| compound | space group | system | experiment | method | remark | result |
|---|---|---|---|---|---|---|
| TaV2Rh3Ni6 | C2/m | ε_biax = +1.5% in the (100) plane | - | HISS | - | calculated band-gap energy 0.00 eV |
| Pb2BiTaO6 | C2/m | -3% biaxial strain in the (100) plane | - | MACE-MPA-0 (machine-learned potential) | - | volume 15.0 Å3/atom |
| Ba2RuPbS6 | P4/mmm | - | - | PBEsol+DMFT | - | largest long-lived d-shell local moment in the paramagnetic state 1.829 μB; max. instantaneous d moment 2.252 μB |
| Rb3CrSe4 | I-43m | - | - | N12 | - | magnetization M 0.12 Bohr magnetons per atom |
| C15H30InN3O3S3 | P-1 | P = 1.5 GPa | - | DFT (LDA) | - | calculated band-gap energy 3.40 eV |
| Zn2AgS4 | Fd-3m | - | - | DFT-r2SCAN | - | formation enthalpy -0.17 eV/atom |
| SrMoWS6 | C2 | - | - | DFT-PBEsol | - | calculated band-gap energy 0.45 eV |
| Ti2Nb2WRu3 | P4mm | P4mm order with 33% unlike pairs | - | DFT (LDA) | - | density of electronic states g(E) within roughly 0.4 eV on either side of the Fermi level 0.651 states/eV per atom |
| lead pyrotantalate | C2/m | - | - | DFT-PBEsol | - | volume 18.0 Å3/atom |
| NbSi2O6 | P-31m | +0.75% uniaxial strain along [0001] | - | BLYP | - | calculated band-gap energy 0.00 eV |
| Mo3VS8 | P-6m2 | - | - | rev-vdW-DF2+SOC | - | density of electronic states g(E) within roughly 0.4 eV on either side of the Fermi level 0.179 states/eV per atom; largest on-site spin moment 0.642 μB; largest magnitude of the atomic orbital moment μ_L 0.001 μB |
| Sr2ZnO3 | P-3m1 | - | - | PBEsol+D3(BJ) | - | calculated band-gap energy 2.63 eV |
| YbMn2Ge2 | I4/mmm | ε_biax = -0.8% in the (001) plane | YbMn2Ge2 (I4/mmm): ordered moment 3.03 μB (for Mn, at 10 K, by neutron diffraction, on a powder) | DFT-PBEsol | not the ground state; 4f moments left out | spin polarization ratio near the Fermi energy -18.62 %; largest on-site spin moment 2.077 μB; strain energy E_s 1.292 meV/atom; mean in-plane stress (negative in compression) -1.277 GPa |
| BaMg2LaCu | P4/mmm | - | - | DFT-PBEsol | - | volume 29.6 Å3/atom |
| In5GaN5As | Cm | ε_biax = -2% in the (001) plane | - | GFN1-xTB (tight binding) | - | strain energy E_s 4.548 meV/atom; mean in-plane stress (negative in compression) -2.067 GPa |
| Mg2PN3 | Cmc21 | - | volume 10.87 Å³/atom (diffraction) | DFT-HSE06 | - | volume 10.7 Å3/atom |
| ScInAl2N4 | P3m1 | -3% uniaxial strain along [0001], other dimensions held | - | PET-OMat-S (machine-learned potential) | - | strain energy E_s 9.831 meV/atom; uniaxial tensile stress (negative in compression) -8.042 GPa |
| Ag4Au4Al | Cm | ε_biax = -2% in the (001) plane | - | DFT-HSE06 | - | density of electronic states g(E) within roughly 0.2 eV on either side of the Fermi level 0.241 states/eV per atom; strain energy E_s 3.852 meV/atom; mean in-plane stress (negative in compression) -1.730 GPa |
| V2PdLi | P4/mmm | - | - | DFT (LDA) | - | formation enthalpy 0.06 eV/atom |
| Pt7Al | Fm-3m | - | - | SCAN+rVV10 | doubtful: the average over energy may be far from the value at the Fermi level itself, and can even change the other way | density of electronic states g(E) within roughly 0.2 eV on either side of the Fermi level 1.003 states/eV per atom |
| thoreaulite (Ta2SnO6) | - | - | - | DFT-r2SCAN | - | harmonic average of the effective mass of holes over crystal directions 1.155 m₀ |
| Cs4AsI | Imma | - | - | PET-MAD-S 1.6 (machine-learned potential) | - | transverse sound velocity v_t of the polycrystalline aggregate 0.867 km/s; Debye temperature from elastic wave velocities 74.86 K |
| body-centered tetragonal elemental tin | I4/mmm | - | a = 3.182, c = 5.831 Å (diffraction) | DFT-r2SCAN | doubtful: two programs disagree under PBEsol | unit-cell parameter c 4.358 Å |
| TiAgGa | P63/mmc | +0.5% biaxial strain in the (0001) plane | - | DFT-PBEsol | - | density of electronic states g(E) within roughly 0.2 eV on either side of the Fermi level 0.885 states/eV per atom; mean in-plane stress (negative in compression) 1.348 GPa |
| Li2MoS4 | I-42m | - | - | r2SCAN+rVV10 | - | electron band mass 0.71 m₀ |
| germanium-III | - | - | volume 20.45 Å³/atom (diffraction) | GFN1-xTB (tight binding) | - | volume 22.4 Å3/atom |
| YSc6InN8 | C2/m | +2% biaxial strain in the (001) plane | - | DFT-r2SCAN | - | a-axis length 10.46 Å; lattice constant b 4.689 Å; unit-cell parameter c 9.069 Å; density ρ 4.898 g/cm3; average nearest-neighbor distance 2.247 Å; minimum first-shell coordination distance d_min of In 2.233 Å |
| RuFe3Zn4 | P4/mmm | - | - | DFT (LDA) | doubtful: it includes the strain energy of another functional's geometry | formation enthalpy 0.11 eV/atom |
| NbCu2 | Immm | - | - | DFT-PBEsol | - | volume 13.5 Å3/atom |
| Lu2CN2O2 | P6_3/mmc | using the In2CN2O2 cell parameters | - | MACE-MPA-0 (machine-learned potential) | - | bulk modulus K 158 GPa |
| Ba2Mg4GaSn3 | P-4m2 | uniaxial strain ∥ [001]: +1% | - | v2-sregTM | - | density of electronic states g(E) within roughly 0.2 eV on either side of the Fermi level 0.375 states/eV per atom |
| Ta5W4Al | P4/mmm | - | - | rMS-RPBEl | - | volume 16.7 Å3/atom |